1. PtCoBaP2 (I-4m2), at the lattice parameters of BaCoNiP2: PBEsol+SOC magnetic moment per atom 0.15 μB/atom
2. Pb2FeKO6 (R3): optPBE-vdW (remark: not the ground state) magnetic moment per atom 0.28 μB/atom
3. ZrCoPtZn (F-43m): r2SCAN magnetic moment per atom 0.26 μB/atom
4. Gd2B (R-3m): PBEsol magnetic moment per atom 5.12 μB/atom
5. L12 Pt3Mn (Pm-3m): r²SCAN+rVV10 magnetic moment per atom 1.16 μB/atom [experiment: saturation moment per atom 1.01 μB]
6. NiAu2Sr2O2Se2 (I4/mmm): HSE06 magnetic moment per atom 0.00 μB/atom
7. MnAu5 (Cmmm): MVS magnetic moment per atom 0.76 μB/atom
8. AlCuNiIr (F-43m), at the lattice parameters of IrPtCuAl: WC magnetic moment per atom 0.00 μB/atom